Simulation summary

Co2S2SeTe in Pm, 1:1 superlattice by BEEF-vdW (remark: doubtful: the cells may be in different spin or electronic states, so their differences needn't come from the stated change) -> volume 17.2 Å³/atom
CuGaNSr in P4/nmm by PBEsol+D3(BJ)-ATM -> volume 16.2 Å³/atom
Rh2S2SiSn in P-1, 4:4 superlattice by MACE-MPA-0 (machine-learned potential) -> volume 17.6 Å³/atom
Cd4HgMgSe4Te2 in Pmn2_1, 2:2 superlattice by DFT-r2SCAN -> volume 30.6 Å³/atom
Cu2HgSbSe4 in I-42m by PET-MAD-S 1.6 (machine-learned potential) -> volume 25.4 Å³/atom
SiTe2 in Pa-3 by DFT-r2SCAN -> volume 26.2 Å³/atom
MnFe3Co3Pt in Pm, 2 + 2 superlattice by DFT-PBEsol -> volume 11.7 Å³/atom
CoPbSn in P4/mbm, 1:1 superlattice by DFT-PBEsol -> volume 19.0 Å³/atom
ReSSe in F-43m by PET-MAD-S 1.6 (machine-learned potential) -> volume 18.9 Å³/atom
PSU in P4/nmm by DFT-r2SCAN -> volume 19.9 Å³/atom; vs expt.: volume 19.34 Å³/atom (diffraction)
Ge3Pd4Sr2Zn in P-4m2 by PET-OMAD-S (machine-learned potential) -> volume 19.2 Å³/atom
Ni8VW in Pmmm, 1:1 superlattice by MACE-MPA-0 (machine-learned potential) -> volume 11.6 Å³/atom
CCoMgRu2 in P4/mmm by MACE-MPA-0 (machine-learned potential) -> volume 12.4 Å³/atom
AsGaInSb in P222_1 by DFT-r2SCAN -> volume 28.7 Å³/atom
B2C2LiNa in P-3m1, 1:1 superlattice by WC -> volume 8.5 Å³/atom
CuGeNiZn2 in P2/m, 1:1 superlattice by MACE-MPA-0 (machine-learned potential) -> volume 14.5 Å³/atom
AlGaN4Sc2 in Pm, 2:2 superlattice by DFT-PBEsol -> volume 12.3 Å³/atom
Cd4SSeTe2 in I-4 by Stillinger-Weber (force field) -> volume 29.9 Å³/atom
AgIn4LiSn2Sr2 in Aem2, 2:2 superlattice by r2SCAN+SOC -> volume 26.8 Å³/atom
TaRuSi in P-6m2 by mBEEF -> volume 14.3 Å³/atom
CoSbTi2 in P2_1/m by r2SCAN+rVV10 -> volume 16.8 Å³/atom
Cd2SiGeN4 in I-4, 3 + 3 superlattice by DFT-HSE06 -> volume 12.4 Å³/atom
Ag6Cu4ScZr in Pmn2_1, 2:2 superlattice by MACE-MPA-0 (machine-learned potential) -> volume 16.7 Å³/atom
CdCu2Ni2Y2Zn in Pc, 2:2 superlattice by DFT-PBEsol -> volume 17.1 Å³/atom
Ba2Ge4NiPtRu2 in P-4m2, 1:1 superlattice by SevenNet-0 (machine-learned potential) -> volume 21.5 Å³/atom
InGa3N2As2 in P-4m2 by DFT-PBEsol -> volume 17.3 Å³/atom
OsAl2 in Pnma by HSE12 -> volume 13.8 Å³/atom
NbPtSe3Te in P3m1 by rVV10 -> volume 24.1 Å³/atom
Cr3Si-type Nb3Pt by DFT-PBEsol -> volume 16.8 Å³/atom; vs expt.: volume 17.16 Å³/atom (diffraction)
GeNbPt in Pnma by PET-OMat-S (machine-learned potential) -> volume 16.3 Å³/atom
U2SbAsSe2 in P-4m2, 1 + 1 superlattice by DFT-r2SCAN -> volume 24.7 Å³/atom
Fe6SiGe in P-4m2, 2 + 2 superlattice by PET-OMat-S (machine-learned potential) -> volume 11.7 Å³/atom